Calculated properties

Within PBEsol, the (001) surface plane of S-MgCuAl<sub>2</sub> (thickness t = 10.6 Å) is found to have a density of states within about 0.2 eV of the Fermi energy of 0.459 states/eV per atom.

ordered WS<sub>1.5</sub>Se<sub>0.5</sub> in Pm was studied in vdW-DF, where its calculated minimum vertical band gap equals 1.572 eV.

A 2D sheet of Mo<sub>3</sub>Te<sub>5</sub>Se was studied in PBEsol, where its formation energy from the elements equals -0.34 eV/atom.

Within rev-vdW-DF2, SnZrF6 in P2/c is found to have a V/N of 13.7 Å3/atom. In experiments on it, the volume is 13.83 Å³/atom (295 K, diffraction).

Within HSE06@PBE, the (001) surface plane of CsAgCl<sub>2</sub> in Cmcm (thickness t = 8.7 Å) is found to have an electron affinity χ of 2.45 eV.

CdHg<sub>2</sub>Zn<sub>2</sub>Te<sub>5</sub> in Cm was studied in Stillinger-Weber (force field), where its V/N equals 31.5 Å3/atom.

Within PBE+D3(BJ), Mg<sub>2</sub>Ge<sub>2</sub>As<sub>3</sub>P in C2 (remark: doubtful: it includes the strain energy of another functional's geometry) is found to have a formation energy from the elements of -0.23 eV/atom.

Ge substituting for P in In2PAs in P3m1 (11.1% Ge) was studied in PBE, where its lattice parameter a equals 4.292 Å, its c lattice constant equals 7.057 Å, its ⟨d⟩ from the doped site to its 4 NNs equals 2.627 Å and its volumetric strain based on volume per atom equals 0.524 %.

The (11-20) surface plane of Hf<sub>2</sub>Zr<sub>2</sub>N<sub>3</sub> in R3m (thickness t = 8.0 Å) was studied in r2SCAN+rVV10, where its density of states within about 0.2 eV of the Fermi energy equals 0.458 states/eV per atom.

Within PW91, ZrNbN<sub>2</sub> in P-6m2 (remark: doubtful: it includes the strain energy of another functional's geometry) is found to have a formation energy from the elements of -1.37 eV/atom.

Within PBE, the (0001) surface plane of SnO<sub>2</sub> in P3<sub>2</sub>21 (thickness t = 8.5 Å) is found to have an E<sub>surf</sub> of 0.40 J/m^2.

Within PET-OMAD-S (machine-learned potential), the (001) surface of YB12 in Fm-3m (7.5 Å film) is found to have an E<sub>surf</sub> of 3.35 J/m^2.

Within RPBE, a zinc dopant on a copper site (9-fold site) in cuprostibite (Cu<sub>2</sub>Sb) (on 1 of 16 sublattice sites) is found to have a density of states within about 0.4 eV of the Fermi energy of 0.277 states/eV per atom.

Within PBE, a 2D sheet of orthorhombic WTe<sub>2</sub> (2 layers thick) is found to have an electron work function of 4.36 eV. In experiments on WTe2 (Pmn21), the work function is 4.9 eV ((001) face, laser ARPES).

A silicon dopant on a gallium site (next to 1 As and 3 P) in InGa<sub>2</sub>PAs<sub>2</sub> in P3m1 (with 5.56% silicon) was studied in PBE, where its lattice parameter a equals 4.117 Å, its c lattice constant equals 10.09 Å, its ⟨d⟩ from the doped site to its 4 NNs equals 2.396 Å and its volumetric strain based on volume per atom equals 0.189 %.

The (100) surface plane of TaNbN in P4/nmm (thickness t = 7.8 Å) was studied in MACE-MPA-0 (machine-learned potential), where its E<sub>surf</sub> equals 2.08 J/m^2.

A 2D sheet of 2H-VTe<sub>2</sub> (1 layer thick) was studied in rev-vdW-DF2, where its E<sub>vac</sub> − E<sub>VBM</sub> equals 5.25 eV.

Within PET-MAD-S 1.6 (machine-learned potential), zinc-blende BN is found to have a V/N of 5.9 Å3/atom. In experiments on it, the volume is 5.91 Å³/atom (diffraction).

Within PBEsol+D3, a 2D sheet of orthorhombic Sb<sub>2</sub>Se<sub>3</sub> (2 layers thick) is found to have a hole effective mass m<sub>h</sub>* harmonically averaged over directions of 0.589 m_0.

LiRuGa<sub>2</sub> in Fm-3m was studied in PBEsol (remark: doubtful: it includes the strain energy of another functional's geometry), where its formation energy from the elements equals -0.33 eV/atom.

Within PBE, the (11-20) surface plane of Ti<sub>4</sub>Al<sub>2</sub>CN in P-3m1 (thickness t = 6.1 Å) is found to have an electron work function of 3.30 eV.

Within r²SCAN, hcp Ni in P6<sub>3</sub>/mmc is found to have a density of states within about 0.2 eV of the Fermi energy of 1.654 states/eV per atom, a degree of spin polarisation around E<sub>F</sub> of -83.01 % and a maximum site-projected spin moment of 0.805 μ_B. Measurements on Ni (Fm-3m) find an ordered moment of 0.6 μB (for Ni, reduced to saturation at 0 K).

The (100) surface plane of LaCu<sub>2</sub>Si<sub>2</sub> in I4/mmm (thickness t = 6.2 Å) was studied in PBE (remark: doubtful: it includes the strain energy of another functional's geometry), where its E<sub>surf</sub> equals 1.41 J/m^2.

The (100) surface plane of ordered Ga<sub>0.8</sub>Al<sub>0.2</sub>P in I-4 (thickness t = 8.7 Å) was studied in PBE, where its calculated band gap equals 1.21 eV.

Within PBEsol, the (11-20) surface plane of BaZrPI in R3m (thickness t = 6.1 Å) is found to have an electron work function of 2.47 eV.

Within PBE, the (010) surface plane of CaZrCo<sub>4</sub>Si<sub>4</sub> in C2/m (thickness t = 7.6 Å) (remark: doubtful: it includes the strain energy of another functional's geometry) is found to have an E<sub>surf</sub> of 2.13 J/m^2.

O substituting for N (site 1 of 2) in AsPN2F4 in Cm (1 in 6) was studied in LDA, where its total spin magnetic moment of the cell equals 1 μ_B and its maximum site-projected spin moment equals 0.200 μ_B.

A titanium dopant on a gallium site in MgScGaO<sub>4</sub> in R3m (on 1 of 4 sublattice sites) was studied in LDA, where its lattice parameter a equals 3.281 Å, its c lattice constant equals 24.88 Å, its ⟨d⟩ from the doped site to its 5 NNs equals 1.931 Å and its volumetric strain based on volume per atom equals 1.120 %.

Rb2CdI3Cl in Immm was studied in PBEsol (remark: doubtful), where its hole effective mass m<sub>h</sub>* harmonically averaged over directions equals 1.285 m_0.

SrCdF<sub>4</sub> in P4/mmm was studied in LDA (VWN) (remark: doubtful: it includes the strain energy of another functional's geometry), where its excess enthalpy over a mechanical mixture of Fm-3m CdF<sub>2</sub> and Fm-3m SrF<sub>2</sub> equals 25.86 meV per atom.

The (10-10) surface plane of WN in P6<sub>3</sub>mc (thickness t = 7.5 Å) was studied in PBEsol, where its electron work function equals 4.42 eV. In the lab, WN (phase not stated) shows a work function of 5 eV.

A neutral Te vacancy (next to 4 Hg) in HgCdSTe in P-4m2 (32-atom cell, from the pure elements) was studied in r²SCAN, where its formation energy equals 1.15 eV.